Computed values

Within DFT (LDA), a (110)-oriented surface of Mg₃Au₂In (space group P4/mmm, tetragonal) (9.4 Å film) is found to have a D(E) averaged from about 0.2 eV below to about 0.2 eV above E_F of 0.365 states/eV per atom.
Sc4Pt2Ag (space group R-3m) was studied in SevenNet-0 (machine-learned potential), where its V/N equals 20.3 Å³/atom.
Within DFT-HSE06, a (001)-oriented surface of Lu₅Ir₂ (space group C2/c, monoclinic) (10.4 Å film) (remark: doubtful: it includes the strain energy of another functional's geometry) is found to have an E_surf of 1.33 J/m^2.
Within MS2, a Se_S center in MgCd₃STe₃ (space group P3m1, trigonal) (1 in 4) is found to have a computed widest band gap in the vicinity of the Fermi level of 1.130 eV and a computed occupied-unoccupied gap of 1.130 eV.
Au₄Ag₂CdSn₂ (space group Cm, monoclinic) was studied in PET-OMat-S (machine-learned potential), where its V/N equals 20.5 Å³/atom.
Within DFT (LDA), barium aluminate (space group Ama2, orthorhombic) is found to have an enthalpy of formation of -3.47 eV/atom. As measured, BaAl2O4 (P63) has a formation enthalpy of -2324 kJ/mol (298 K, Kubaschewski's thermochemical tables).
A (10-10)-oriented surface of TaW₆ (space group R-3, rhombohedral) (3.4 Å film) was studied in PET-MAD-S 1.6 (machine-learned potential), where its E_surf equals 3.53 J/m^2.
Within DFT-PBEsol, a (110)-oriented surface of Ge₃C₂ (space group Imm2, orthorhombic) (11.4 Å film) is found to have an E_surf of 1.70 J/m^2.
Ta₂Nb₅N₇ (space group P-6m2, hexagonal) was studied in DFT (LDA) (remark: doubtful: it includes the strain energy of another functional's geometry), where its enthalpy of formation equals -1.78 eV/atom.
Within DFT (LDA), a (001)-oriented surface of CaMgGe (space group P4/nmm, tetragonal) (14.6 Å film) is found to have a valence band maximum below the vacuum level of 2.35 eV.
A (100)-oriented surface of Sc₂S₂Se (space group Immm, orthorhombic) (11.1 Å film) was studied in rev-vdW-DF2, where its E_vac − E_CBM equals 4.15 eV.
A Rh_Ir center (next to 1 Au and 6 La) in La₆Ir₂CoAu (space group R3, rhombohedral) (1 in 6) was studied in DFT-r2SCAN, where its substitutional energy equals 0.19 eV.
ordered Ta₀.₅Nb₀.₅Ni₅ (space group P-1, triclinic) was studied in DFT-r2SCAN, where its crystallographic density D_x equals 10.35 g/cm^3, its mean nearest-neighbour (NN) spacing equals 2.488 Å, its a equals 4.410 Å, its b equals 5.657 Å, its lattice constant c equals 6.216 Å and its average distance d_avg from Ta to the 12 nearest atoms equals 2.551 Å.
NaAcPo2 (space group R-3m) was studied in DFT-PBEsol, where its bulk modulus B_0 equals 24 GPa.
Within r2SCAN+D3(BJ), Sb substituting for Te in HfVS2Te2 (space group P2/m) (1 in 8) is found to have a substitutional energy of 1.24 eV.
Within DFT-PBEsol, a (101)-oriented surface of HfTi₂Ge₂ (space group P4/mbm, tetragonal) (12.2 Å film) is found to have an E_vac − E_F of 3.84 eV.
Na₇PbLi₈S₈ (space group C2/m, monoclinic) (close pair) was studied in r2SCAN+rVV10, where its defect–defect interaction energy (negative if attractive) equals -1.035 eV.
A Ge_Ga center in Ta₁₀Ga₆C (space group P-31m, trigonal) (1 in 12) was studied in r2SCAN+SOC (remark: doubtful: it includes the strain energy of another functional's geometry), where its substitutional energy equals -0.40 eV.
Within r2SCAN+rVV10, a (100)-oriented surface of Rb₂NiCl₅ (space group I4mm, tetragonal) (10.5 Å film) is found to have a magnetization M of 0.12 μB/atom.
vanadium monosulfide (space group P-6m2, hexagonal) was studied in DFT-r2SCAN, where its D(E) averaged from about 0.2 eV below to about 0.2 eV above E_F equals 0.734 states/eV per atom and its average v_F equals 3.540 10⁵ m/s.
Within LDA+U, a sheet of MnAs2F12 (space group P-1) (1 layer) is found to have an E_vac − E_CBM of 6.25 eV.
Within optB88-vdW, a (100)-oriented surface of hafnium oxide (space group P4₂/nmc, tetragonal) (7.1 Å film) is found to have an E_vac − E_CBM of 2.43 eV. Experiment gives HfO2 (phase not stated) an electron affinity of 2.7 eV.
Within DFT-r2SCAN, SrAg2GeSi (space group I4mm) is found to have a V/N of 20.8 Å³/atom.
Within SCAN, a neutral V_Zr center in zirconium ruthenium phosphide (space group P31m, trigonal) (27-atom cell) is found to have a D(E) averaged from about 0.4 eV below to about 0.4 eV above E_F of 0.429 states/eV per atom.
Ag₃Br₅ (space group C2/m, monoclinic) was studied in DFT-HSE06 (remark: doubtful: it includes the strain energy of another functional's geometry), where its enthalpy of formation equals -0.35 eV/atom.
A Ge_Be center in beta-beryllium oxide (1 in 16) was studied in DFT-r2SCAN, where its photon energy at which the absorption coefficient reaches 10 μm⁻¹ equals 4.265 eV, its optical reflectivity at a wavelength of 589 nm equals 8.268 %, its real refractive index (589 nm) equals 1.807, its absorption index k at 589 nm equals 0.000, its real refractive index (193 nm) equals 1.796 and its absorption index k at 193 nm equals 0.057.
Within DFT-HSE06, ordered Mg₀.₅Cd₀.₅Zr₃ (space group Cmmm, orthorhombic) is found to have a computed E_g of 0.00 eV.
Within DFT-PBEsol, an Au_In center in body-centered tetragonal indium (1 in 32) is found to have a D(E) averaged from about 0.4 eV below to about 0.4 eV above E_F of 0.432 states/eV per atom.
Within DFT-r2SCAN, Ti₃Co₂IrRh₃Al₃ (space group Imm2, orthorhombic) is found to have a bulk modulus B_0 of 214 GPa.
Mg₂Co₄AsP₃ (space group Amm2, orthorhombic) was studied in DFT-r2SCAN, where its D(E) averaged from about 0.4 eV below to about 0.4 eV above E_F equals 0.570 states/eV per atom, its arithmetic mean of the Voigt and Reuss shear moduli equals 64.49 GPa, its Hill-averaged Young's modulus equals 169.7 GPa, its maximum phonon frequency at Γ (simulation cell) equals 472.9 cm-1, its alloy formation enthalpy from the I4/mmm parent compounds MgCo₂P₂ and MgCo₂As₂ equals 19.69 meV per atom and its VRH Poisson's ratio equals 0.316.
A Rh_Mg center in magnesium cyanamide (space group R-3m, rhombohedral) (1 in 16) was studied in HSEsol, where its computed widest band gap in the vicinity of the Fermi level equals 1.719 eV, its computed occupied-unoccupied gap equals 1.226 eV, its net spin magnetic moment per cell equals 1 μB and its largest local spin magnetic moment μ_spin equals 0.687 μB.
Within DFT-HSE06, a (110)-oriented surface of V₅Sb₄ (space group I4/m, tetragonal) (20.7 Å film) is found to have a computed E_g of 0.00 eV.